1. SiO2 (I4/mmm): HSE06 hybrid DFT theoretical least direct gap 7.26 eV, theoretical band gap with spin-orbit coupling 7.26 eV [experiment: SiO2 (P42/mnm): optical gap = 8.75 eV (single crystal, 290 K, optical absorption threshold); SiO2 (amorphous, fused silica): band gap = 9.0 eV (298 K)]
2. MnVO(PO4) (P-1): HSE06 hybrid DFT theoretical least direct gap 3.15 eV
3. Tl2Ni3S4 (Fmmm): HSE06 hybrid DFT theoretical least direct gap 1.53 eV, theoretical band gap with spin-orbit coupling 1.28 eV, theoretical least direct gap with spin-orbit coupling 1.45 eV
4. AgGaGeSe4 (I-4): HSE06 hybrid DFT theoretical least direct gap 2.22 eV, theoretical band gap with spin-orbit coupling 2.12 eV [experiment: Ag0.5Ga0.5Ge0.5Se2 (alloy, I-42d): band gap = 1.86 eV, band gap = 2.01 eV (UV-Vis diffuse reflectance)]
5. LiInAs2O7 (C2): HSE06 hybrid DFT theoretical least direct gap 4.89 eV, theoretical band gap with spin-orbit coupling 4.77 eV
6. ordered AgAlTe0.5Se1.5 (C2): GW (G0W0 from r²SCAN) theoretical least direct gap 2.49 eV, quasiparticle weight at valence top 0.77, quasiparticle weight at conduction bottom 0.80, theoretical band gap with spin-orbit coupling 2.42 eV, theoretical least direct gap with spin-orbit coupling 2.42 eV
7. TlFeCl3 (C2/c): HSE06 hybrid DFT theoretical least direct gap 3.55 eV, theoretical band gap with spin-orbit coupling 3.50 eV
8. Ca3Pm2UN6 (C2/m): r2SCAN meta-GGA (remark: 4f levels left out) theoretical least direct gap 1.61 eV, theoretical band gap with spin-orbit coupling 1.42 eV, theoretical least direct gap with spin-orbit coupling 1.53 eV